Computed values

In the lab, Cd0.25Zn0.75O (alloy, P63mc) shows a band gap of 2.46 eV (film, near-band-edge luminescence). With DFT (r2SCAN), we obtain for a (11-20)-oriented surface of trigonal ordered Cd0.25Zn0.75O in P3m1 (4.9 Å film) a calculated Eg of 1.69 eV.
Measurements on BN (P-6m2) find an optical gap of 5.83 eV (film, 1 layer, UV-vis absorption). With non-SCC DFTB+LJ (tight binding), we obtain for a sheet of BN in P-6m2 (2 layers) a calculated Eg of 3.93 eV.